matlockite-type SrFBr [P4/nmm], +1.8% shear strain between [001] and [110] by GGA-PBEsol => total (electronic + ionic) dielectric constant 9.0
Ga3AlAs4 [P3m1] by GFN1-xTB (tight binding) (remark: without LO-TO splitting) => ω_max(Γ) 329 cm-1
NaInO2 [R-3m], (0001) plane strained biaxially by +1.6% by GGA-PBE (remark: without LO-TO splitting) => ω_max(Γ) 446 cm-1
PbSiCSn [Cm] by GGA-PBE => density of states within about 0.4 eV of the Fermi energy 0.333 states/eV per atom
NiAs-type MoN [P63/mmc], under +4.5% shear between [1-100] and [11-20] by PW91 => density of states within about 0.2 eV of the Fermi energy 0.503 states/eV per atom, mean Fermi speed 6.632 10⁵ m/s, energy difference ΔE with respect to the unstrained lattice 12.62 meV/atom, shear stress σ_s 8.612 GPa
TaSiCSn [Pmn21] by GGA-PBEsol => theoretical density 9.193 g/cm3, avg. NN distance r_NN 2.199 Å, lattice parameter a 3.104 Å, cell length b 9.137 Å, length of lattice vector c 4.327 Å, d_avg (Ta site to first-shell neighbours) 2.874 Å
4H-Si by r²SCAN => Debye temperature from elastic wave velocities 657.4 K [lab value: Si (Fd-3m): Debye temperature = 645 K (compiled low-temperature limit)]
β-Ge3N4 [P63/m] by RPBE (remark: doubtful: it includes the strain energy of another functional's geometry) => energy relative to the I-43d phase -59.37 meV/atom
gamma-CuI [F-43m] by GGA-PBE => elastic stiffness c44 20.69 GPa, Voigt-Reuss-Hill Poisson ratio ν_VRH 0.334, transverse acoustic velocity v_T in polycrystalline form 1.611 km/s, Debye temperature from elastic wave velocities 176.2 K [lab value: C44 = 18.2 GPa (sphalerite), Debye temperature = 181 K (zincblende)]
Bi2OSeTe [R3m] by PBE+D3(BJ) => electron effective mass m* 0.21 m0
VGeO4 [Cmmm] by GGA-PBE => magnetic moment 0.16 μB/atom
AuCrSiO4 [Pnma] by PBE+U => magnetic moment 0.43 μB/atom